formula, symmetry, functional, remark, result, observed
Cr₃C₂, "Pnma, no. 62", optB86b-vdW, -, cell volume per atom 8.7 A^3/atom, volume = 8.98 Å³/atom (diffraction)
CsCl-type LuPd, -, "PET-OMATPES (a learned potential that was trained on r2SCAN), at its own relaxed structure and not DFT's", -, cell volume per atom 19.8 A^3/atom, volume = 19.91 Å³/atom (diffraction)
triphylite (LiFePO₄), -, GGA-PBE, -, a-axis length 10.411 Å; b 6.041 Å; c-axis lattice parameter 4.734 Å, "a = 10.322, b = 6.003, c = 4.686 Å (olivine, Pnma setting, powder XRD refinement, on the paper's own axes)"
Ta₄AlC₃, "P6₃/mmc, no. 194", r2SCAN+rVV10, -, G (polycrystalline average) 161 GPa; isotropic modulus of elasticity E 399 GPa; polycrystalline Poisson's ratio ν 0.236; stiffness matrix element C11 468 GPa; stiffness matrix element C12 162 GPa; stiffness matrix element C13 155 GPa, "shear modulus = 132 GPa, Young's modulus = 324 GPa, Poisson's ratio = 0.23 (β)"
La₅Si₃, "I4/mcm, no. 140", RPBE, -, magnetization M 0.07 μB per atom, -
chalcopyrite AgInTe₂, -, r²SCAN, -, cell volume per atom 34.1 A^3/atom, volume = 33.02 Å³/atom (diffraction)
C15 HfV₂, "Fd3̄m, no. 227", HSEsol, -, spin moment at the V site 1.58 μ_B, -
TmPO4, I41/amd, LDA, -, cell volume per atom 11.1 A^3/atom, volume = 11.62 Å³/atom (diffraction)
Heusler Co2TiSn, Fm-3m, r²SCAN, -, a-axis length 6.064 Å, a = 6.067 Å (diffraction)
Nb₂AlC MAX phase, -, GGA-PBEsol, -, v_L 7.30 km s⁻¹; transverse speed of sound 4.33 km s⁻¹; T_D 586 K, "longitudinal speed of sound = 7.12 km/s (by ultrasonic pulse echo, on a polycrystal), transverse speed of sound = 4.306 km/s (polycrystal, ultrasonic speeds of sound), Debye temperature = 577 K (211 MAX phase, from elastic constants)"
Heusler Ru₂MnGa, -, optB86b-vdW, -, spin moment at the Mn site 2.55 μ_B, -
TiAu₂, "I4/mmm, no. 139", LAK, in its own antiferromagnetic order, magnetization M 0.00 μB per atom, -